Computed values

| compound | space group | case | theory | remark | result | experiment |
|---|---|---|---|---|---|---|
| HLi | Fm-3m, cubic | (001)-oriented surface, film 10.1 angstroms in thickness | r2SCAN | - | CBM depth below vacuum 1.44 eV | - |
| Ge4SeSnTe4 | Cm, monoclinic | neutral vacant Te site (site 2 of 4), 30-atom cell, chemical potentials of the pure elements | LDA | - | formation energy 2.66 eV | - |
| Cd6ZnS7 | P1 | neutral S vacancy (site 6 of 7), 28-atom cell, from the pure elements | PBEsol | - | formation energy 2.66 eV | - |
| CsKPb2Br6 | Amm2 | - | PBEsol | - | volumetric mass density 4.615 g cm⁻³; average nearest-neighbor distance 3.084 Å; a-axis length 5.898 Å; b-axis length 11.39 Å; unit cell dimension c 11.42 Å; Cs–neighbour distance averaged over the 8 closest atoms 3.818 Å | - |
| AsIn4P3 | P-43m, cubic | - | PBEsol | doubtful: it includes the strain energy of another functional's geometry | formation energy per atom -0.20 eV atom⁻¹ | - |
| GaInO18P6 | P1, triclinic | - | PBE | - | atomic volume 13.2 A^3/atom | - |
| HLiS | Pmc2_1, orthorhombic | neutral vacant S site (site 1 of 2), 24-atom cell, chemical potentials of the pure elements | r2SCAN | - | formation energy 2.56 eV | - |
| LaMnSi2 | Cmcm | (001) surface, 8.1 Å film | PBE | - | near-Fermi-level density of states (DOS, window half-width ≈ 0.2 eV) 0.648 states/eV per atom; DOS spin polarization near EF -12.49 %; largest local magnetic moment (spin contribution) 2.949 Bohr magnetons | - |
| ZnGeN2 | R3m | - | PBEsol | - | atomic volume 11.5 A^3/atom | ZnGeN2 (Pna21): volume 11.40 Å³/atom (diffraction) |
| luzonite AlGa3As4 | P-43m | - | MACE-MPA-0 (machine-learned potential) | - | atomic volume 23.6 A^3/atom | - |
| Zn2PBr | R3m | - | PET-OMAD-S+D3(BJ) (machine-learned potential) | - | stiffness matrix element C44 8.70 GPa; Poisson's ratio (Voigt–Reuss–Hill average) 0.321 | - |
| ScGaAl2O6 | Pm | - | vdW-DF-cx | doubtful: it includes the strain energy of another functional's geometry | formation energy per atom -2.95 eV atom⁻¹ | - |
| alpha-PbO2-type GeO2 | - | Ag incorporated on the Ge sublattice, doped with 25% silver | rVV10 | doubtful: the moment doesn't fit the electron count, so bands are partly filled on this k-mesh | net magnetic moment of the simulation cell (spin only) 0.874 Bohr magnetons; largest local magnetic moment (spin contribution) 0.298 Bohr magnetons | - |
| TiGeSi | C2/c | neutral Ge-on-Ti antisite, 36-atom cell, from the pure elements | RPBE | doubtful: it includes the strain energy of another functional's geometry | formation energy 4.20 eV | - |
| hexagonal diamond Sn | - | (0001)-oriented surface, H-capped slab of thickness 18.9 Å | revPBE+D3(BJ) | doubtful | near-Fermi-level density of states (DOS, window half-width ≈ 0.2 eV) 0.023 states/eV per atom | - |
| SeTeZr | P3m1, trigonal | 2D slab, number of layers: 2 | LDA | - | near-Fermi-level density of states (DOS, window half-width ≈ 0.2 eV) 0.235 states/eV per atom | - |